Formula	Space group	Case	Functional	Volume [Å³/atom]	lab value
Ga7AlBi8 intermetallic	P-4m2, no. 115	-	PET-OMat-S (machine-learned potential)	34	-
hafnium zirconium titanium oxide Hf2ZrTiO8	R3m, no. 160	4 GPa	r²SCAN	10	-
indium gallium aluminum antimonide In3Ga2AlSb6	P3m1, no. 156	-	PET-MAD-S 1.6 (machine-learned potential)	32	-
SnSSe	Cm, no. 8	(001) biaxial strain, ε = -0.8%	PET-OMat-S+D3(BJ) (machine-learned potential)	24	-
magnesium iron gallium germanide MgFe6GaGe5	P-6m2, no. 187	-	PBE	14	-
Cu3As	Pm-3m	-	SCAN	12	Cu3As (P-3c1): volume 13.48 Å³/atom (diffraction)
2H-WSe2	-	(0001) biaxial strain, ε = -1.5%	PET-MAD-S 1.6+D3(BJ) (machine-learned potential)	20	unstrained WSe2 (P63/mmc): volume 20.26 Å³/atom (diffraction)
hafnium zirconium nitride Hf3ZrN2	Amm2, no. 38	-	SevenNet-l3i5 (machine-learned potential)	16	-
Mn3Ru3Sn2 intermetallic	P4mm, no. 99	-	PBEsol	14	-
sodium gold zinc oxide NaAuZnO2	I4mm, no. 107	7.5 GPa	RPBE	14	-
NiSbSe4	P2/m, no. 10	-	revPBE	23	-
CoNi2Al3	P4/mmm	-1% biaxial strain in the (001) plane	CHGNet 0.3.0 (machine-learned potential)	12	-
NaBiS2	R-3m	-	r²SCAN	24	-
Y2In3N5	I4/mmm	-	PBE	14	-
GeSi5N8	Pm	-2% biaxial strain in the (001) plane	PET-OMat-S (machine-learned potential)	11	-
chalcopyrite MgSiP2	-	-	LDA	20	volume 20.65 Å³/atom (diffraction)